Simulation summary

With HSE06, we obtain for Ba4Hf3O10 [I4/mmm] (-2% uniaxial strain along [001]) an average lateral strain of 0.441 %.

With HSE06, we obtain for CuFeTa2 [P4/mmm] (using the Hf2FeCu cell parameters) a DOS near EF (about ±0.2 eV) of 0.732 states/eV per atom, a spin polarization ratio near the Fermi energy of -1.03 % and a largest on-site spin moment of 2.889 Bohr magnetons.

With PBEsol, we obtain for Ce2BaO4 [Cmcm] a magnetic moment of 0.24 μB per atom.

With r²SCAN+SOC, we obtain for Sn2ScN3 [P-3m1] a DOS near EF (about ±0.2 eV) of 0.131 states/eV per atom.

Calculations on Zn4CdS3Te2 [Imm2] with HLE17 yield a reciprocal of the direction-averaged inverse hole effective mass of 0.642 mₑ.

With TM, we obtain for Pb8S3O2SeTe2 [Pmm2] (remark: doubtful: it includes the strain energy of another functional's geometry) a formation energy from the elements of -0.54 eV/atom.

With r²SCAN-L, we obtain for bcc Rh a computed band gap Eg of 0.00 eV. When Rh (Fm-3m) is measured, the band gap is 0 eV (a metal, no gap).

With OFR2, we obtain for TaFeNi2 [P4/mmm] a magnetic moment of 0.22 μB per atom.